Simulation summary

RbYS₂ (P6₃/mmc)
functional: WC
volume: 26.5 Å3/atom
measured: RbYS2 (R-3m): volume 26.95 Å³/atom (302 K, diffraction)

IrRhZnAl (F4̄3m)
functional: DFT (LDA)
lowest zone-centre optic mode frequency (negative when imaginary): 182.3 1/cm

V₂Ni (Fmmm)
functional: DFT (r2SCAN)
formation energy per atom: -0.14 eV per atom

Ba₂ZrFeO₆ (Fm3̄m)
functional: DFT (LDA)
net magnetization: 0.30 μB per atom

KMg4SbBi2 (P4/mmm), +2.4% uniaxial strain along [001]
functional: PBEsol+D3(BJ)
volume: 29.4 Å3/atom

LiGaSe2 (P-4m2)
functional: DFT-PBEsol
remark: doubtful
mean high-frequency relative permittivity: 6.207
long-wavelength refractive index n_∞ averaged over polarisation directions: 2.491

YScIn2N4 (C2/m)
functional: MACE-MPA-0 (machine-learned potential)
remark: without LO-TO splitting
highest phonon wavenumber at q = 0 (without LO–TO splitting): 496 1/cm

Ge₂BiNbO₆ (R3)
functional: DFT (r2SCAN)
remark: doubtful: it includes the strain energy of another functional's geometry
formation energy per atom: -1.66 eV per atom

Ba2OsBiO6 (R-3), -1.5% uniaxial strain along [1-100]
functional: DFT-PBEsol
remark: not the ground state; doubtful: the cells may differ in a second way, such as a distortion that only some of them made, so their differences needn't come from the stated change
volume: 15.2 Å3/atom

Sn3Zn2SeSTe3 (Cm)
functional: hybrid DFT (HSE06)
calculated E_gap: 0.86 eV

Al2WMo (Fm-3m)
functional: EAM (force field)
lowest zone-centre optic mode frequency (negative when imaginary): 199.8 1/cm

Ba3Lu4O9 (R3), -1.2% biaxial strain in the (10-10) plane
functional: hybrid DFT (HSE06)
calculated E_gap: 5.05 eV
measured: unstrained Ba3Lu4O9 (R3): band gap 5.64 eV (powder, diffuse reflectance)

LaY₂Sn (P4/mmm)
functional: PET-MAD-S 1.6 (machine-learned potential)
volume: 31.3 Å3/atom

Bi₄SeTe₅ (R3̄m), -1.6% uniaxial strain along [1-100]
functional: r2SCAN+rVV10
strain energy per atom: 1.481 meV per atom
axial stress under uniaxial loading (tensile positive): -0.866 GPa

AgAlGeSe₂S₂ (C2)
functional: MACE-MPA-0 (machine-learned potential)
polycrystalline transverse sound velocity: 1.954 km s⁻¹
θ_D from the mean sound velocity: 223.8 K

BaCaAuAg (Amm2)
functional: DFT-PBEsol
electron-phonon resistivity at 300 K: 23.7 uOhm cm